DFT results

GGA-PBE run on Al1 Nb1 Ru1 Ti1 (F-43m), at 2.5 GPa finished: volume = 15.7 Å³/atom
DFT-LDA run on Na1 O3 Ta1 (R3c) (remark: doubtful: it includes the strain energy of another functional's geometry) finished: energy of formation = -3.08 eV/atom; vs observed: Na1 O3 Ta1 (orthorhombic perovskite, Pnma): formation enthalpy -1378 kJ/mol (powder, 298 K, oxide melt solution calorimetry with thermochemical cycle)
PW91 run on half-Heusler TiNiSn finished: volume = 17.6 Å³/atom; vs observed: volume 17.44 Å³/atom (diffraction)
GGA-PBE run on B1 Fe1 (Pnma), -4.5% uniaxial strain along [100] finished: net moment = 0.52 μB/atom; vs observed: unstrained B1 Fe1 (B1 Fe1 type, Pnma): saturation moment per atom 0.56 μB (bulk magnetic measurements)
GGA-PBEsol run on Cr1 Hf1 N3 Nb1 (P3m1) finished: density of states within about 0.2 eV of the Fermi level = 0.358 states/eV per atom, spin polarisation near the Fermi level = -6.91 %, largest spin moment on one atom = 1.896 μB
GGA-PBEsol run on wurtzite MgTe, +2.4% biaxial strain in the (0001) plane finished: lowest optical phonon at the zone centre (negative if imaginary) = 38.74 cm⁻¹, mean electronic relative permittivity = 5.593, long-wavelength refractive index (mean over directions) = 2.365, birefringence (extraordinary less ordinary index) = 0.027
rev-vdW-DF2 run on Mn1 P1 Te3 (C2/m) finished: net moment = 0.72 μB/atom
PET-MAD-S 1.6 (machine-learned potential) run on HfZrSe10, sheet, +1% biaxial strain in its plane finished: energy relative to the unstrained cell = 1.508 meV/atom, mean in-plane stress, positive in tension = 0.612 N/m